Crystal  Symmetry  Case  Theory  Result  measured
hafnium monosilicide (HfSi)  Cmcm  -  GGA-PBEsol  electronic density of states near the Fermi level (within about 0.4 eV) 0.369 states/eV per atom  -
Ni4B3  Pnma  +0.8% biaxial strain in the (010) plane  GGA-PBEsol  a-axis length 11.90 Å; lattice parameter b 2.952 Å; lattice constant c 6.544 Å; mass density 7.718 g/cc; mean NN distance 1.987 Å; shortest bond length from B to its first coordination sphere 1.779 Å  Ni4B3 (Pnma): a = 11.954, b = 2.982, c = 6.568 Å (diffraction, on the paper's own axes); unstrained Ni4B3 (o-Ni4B3, orthorhombic, Pnma): density 7.55 g/cm³
GaAlS$_{3}$ (gallium aluminum sulfide)  R$\bar{3}$  -  optB86b-vdW  m$_{h}$* (harmonic average over directions) 0.625 m₀  -
BBi$_{4}$GaIn$_{2}$  P3m1  -  PET-OMat-S (machine-learned potential)  E$_{f}$ 0.38 eV/atom  -
BaSrTa2O6  P4/mmm  -  MACE-MPA-0 (machine-learned potential)  volume per atom 13.7 Å³ per atom  -
LiCo$_{2}$BiO$_{4}$ (lithium cobalt bismuth oxide)  P4/nmm  -  PBE+U  highest spin magnetic moment among all atomic sites 2.630 Bohr magnetons  -
Ba$_{2}$LaIrO$_{6}$ (barium lanthanum iridium oxide)  Fm$\bar{3}$m  -  GGA-PBE  volume per atom 16.2 Å³ per atom  -
NaVSe$_{2}$ (sodium vanadium selenide)  R$\bar{3}$m  -  r²SCAN  highest spin magnetic moment among all atomic sites 1.909 Bohr magnetons  -
YGaP2  P3m1  -  r2SCAN+rVV10  minimum optical phonon frequency ω$_{min}$ at the Γ point (imaginary modes negative) 43.24 1/cm  -
Sc$_{4}$AlN$_{5}$ (scandium aluminum nitride)  R$\bar{3}$m  -  GGA-PBEsol  minimum optical phonon frequency ω$_{min}$ at the Γ point (imaginary modes negative) 127.7 1/cm  -
intermetallic YV$_{8}$Ni$_{4}$  I4/mmm  -  GGA-PBE  net magnetic moment μ 0.00 μB per atom  -
RuNbO4  Cmmm  -  GGA-PBEsol  volume per atom 11.0 Å³ per atom  -